{"formula": "CdPd3S4", "sg": "P42/m, #84", "case": "neutral Pd-site vacancy (V_Pd), μ_Pd at the Pd-rich limit", "xc": "r2SCAN+rVV10", "E_form [eV]": 2.40}
{"formula": "Cr3GaN", "sg": "P-4m2, #115", "xc": "hybrid DFT (HSE06)", "calculated energy gap [eV]": 0.00}
{"formula": "NiCd4In7Sn4As16", "sg": "I-4, #82", "xc": "r2SCAN+rVV10", "bulk modulus K [GPa]": 60}
{"formula": "CdGa4Sb4Se", "sg": "R3m, #160", "case": "neutral Se-site vacancy (V_Se)", "xc": "r2SCAN+rVV10", "change in net magnetic moment per vacancy [μ_B]": 0.00}
{"formula": "La2Bi4O9", "sg": "C2, #5", "xc": "r2SCAN+rVV10", "total magnetic moment per atom [μB per atom]": 0.00}
{"formula": "SrPd2Tl2 (201) surface", "sg": "Pnma, #62", "xc": "DFT (r2SCAN)", "specific surface energy [J/m2]": 0.68}
{"formula": "Mn2FeGe3 (001) surface", "sg": "Cmmm, #65", "case": "slab: large", "xc": "RPBE", "DFT-RPBE adsorption energy E_ads of H [eV]": -0.75, "DFT-RPBE adsorption energy E_ads of S [eV]": -1.77, "DFT-RPBE ΔΔE_ads(H − S) [eV]": 1.02}
{"formula": "Ag3Ge5P6 (110) surface", "sg": "I-43m, #217", "xc": "DFT (r2SCAN)", "VBM depth below vacuum [eV]": 4.77}
{"formula": "CuScS2", "sg": "P3m1, #156", "xc": "DFT (r2SCAN)", "calculated density [g cm⁻³]": 3.96, "formation energy with respect to competing phases [meV/atom]": -30, "cohesive energy (E_coh) [eV/atom]": 4.95}
{"formula": "Sr3Mg2O5", "sg": "Immm, #71", "xc": "DFT (r2SCAN)", "calculated density [g cm⁻³]": 4.45, "formation energy with respect to competing phases [meV/atom]": 245, "cohesive energy (E_coh) [eV/atom]": 5.03}
{"formula": "NiSi3P4", "sg": "I-42m, #121", "case": "neutral Ni-site vacancy (V_Ni), μ_Ni at the Ni-rich limit", "xc": "DFT (r2SCAN)", "E_form [eV]": 1.30}
{"formula": "hafnium oxysulfide (HfOS)", "sg": "P213, #198", "case": "neutral Hf-site vacancy (V_Hf), μ_Hf at the Hf-rich limit", "xc": "DFT (r2SCAN)", "E_form [eV]": 11.68}
{"formula": "niobium iridium tetratelluride (NbIrTe4)", "sg": "P2/m, #10", "case": "ISPIN = 1", "xc": "r2SCAN+rVV10", "volume [Å^3/atom]": 27.2}
{"formula": "Fe10OF19", "sg": "Amm2, #38", "xc": "r2SCAN+U", "volume [Å^3/atom]": 12.1}
{"formula": "Sr7LaBi16O48", "sg": "P-31m, #162", "xc": "hybrid DFT (HSE06)", "total magnetic moment per atom [μB per atom]": 0.00}
{"formula": "Ga8O5(BO4)(BO3)3", "sg": "Cm", "xc": "DFT (r2SCAN)", "bulk modulus K [GPa]": 145}
{"formula": "L10 PtZn", "xc": "DFT (r2SCAN)", "shear modulus G [GPa]": 72, "modulus of elasticity [GPa]": 193}
{"formula": "CrSe2", "sg": "P-3m1", "xc": "r2SCAN+rVV10", "calculated density [g cm⁻³]": 5.73, "formation energy with respect to competing phases [meV/atom]": 44, "cohesive energy (E_coh) [eV/atom]": 3.69, "DOS(E_F) [per eV per atom]": 0.50}
{"formula": "Er5Pt2Bi", "sg": "I4/mcm, #140", "xc": "r2SCAN+rVV10", "elongation ratio of the Wulff shape": 1, "flatness of the Wulff construction": 1.23, "dominant facet family's share of the equilibrium crystal shape (ECS) area [%]": 19, "⟨γ⟩_Wulff [J/m2]": 1.28, "E_f of a 5 nm nanoparticle [eV/atom]": -0.819, "Wadell sphericity of the Wulff polyhedron": 0.96}
{"formula": "ZrTaN2", "sg": "P4/mmm, #123", "xc": "DFT (r2SCAN)", "A({001})/A_total from the Wulff construction [%]": 21.7}
{"formula": "Co21In2B6", "sg": "Fm-3m", "case": "(111) surface", "xc": "DFT (r2SCAN)", "DFT-r2SCAN H2O adsorption energy [eV]": -0.69}
{"formula": "HfZr2N4", "sg": "Pnma, #62", "xc": "DFT (r2SCAN)", "calculated density [g cm⁻³]": 8.47, "formation energy with respect to competing phases [meV/atom]": 50, "cohesive energy (E_coh) [eV/atom]": 7.05}
{"formula": "AuCu3-type ScGa3", "case": "He interstitial defect (He_i)", "xc": "DFT (r2SCAN)", "net cell magnetic moment change ΔM for one added He atom [μ_B]": 0.00}
{"formula": "CaPd4Au3", "sg": "Pmma, #51", "xc": "DFT (r2SCAN)", "calculated density [g cm⁻³]": 12.87, "formation energy with respect to competing phases [meV/atom]": 29, "cohesive energy (E_coh) [eV/atom]": 3.95, "DOS(E_F) [per eV per atom]": 0.25}
{"formula": "BiSc3O6", "sg": "R-3, #148", "xc": "derived from HSE06, and from the study of self-trapping (r2SCAN, with the carrier's self-interaction removed), with any spin-orbit correction", "calculated E_g (incl. any SOC shift) − STH level depth [eV]": 1.72}
{"formula": "inverse Heusler Mn2CoSi (331) surface", "sg": "F-43m, #216", "xc": "DFT (r2SCAN)", "specific surface energy [J/m2]": 2.04}
{"formula": "Li3SmCl6", "sg": "R3", "xc": "r2SCAN+rVV10", "ΔH_f [eV/atom]": -2.33}
{"formula": "Pd2ZrIn", "sg": "Fm-3m", "xc": "DFT (r2SCAN)", "ΔH_f [eV/atom]": -0.75}
{"formula": "DyAgSb2", "sg": "P4/nmm, #129", "xc": "r2SCAN+rVV10", "remark": "4f moments left out", "total magnetic moment per atom [μB per atom]": 0.00, "observed": "saturation moment per atom 2.525 μB (in a saturating field, in the basal plane, 2 K, magnetisation)"}
{"formula": "ZnP2", "sg": "Imm2", "case": "(110) surface", "xc": "DFT (r2SCAN)", "specific surface energy [J/m2]": 0.72}
{"formula": "HfTiZnN", "sg": "Cmcm, #63", "case": "neutral Zn-site vacancy (V_Zn)", "xc": "DFT (r2SCAN)", "change in net magnetic moment per vacancy [μ_B]": 0.00}
{"formula": "LiHf24Si15", "sg": "Imm2", "xc": "DFT (r2SCAN)", "shear modulus G [GPa]": 104, "modulus of elasticity [GPa]": 252}